DFT results

alpha-SnSe (space group Pnma), freestanding sheet, 1-layer-thick film; rev-vdW-DF2; ionization potential (IP): 4.49 eV [expt.: SnSe (orthorhombic (GeS-type, Pnma)): ionisation energy 4.92 eV ((100) face, XPS secondary cut-off)]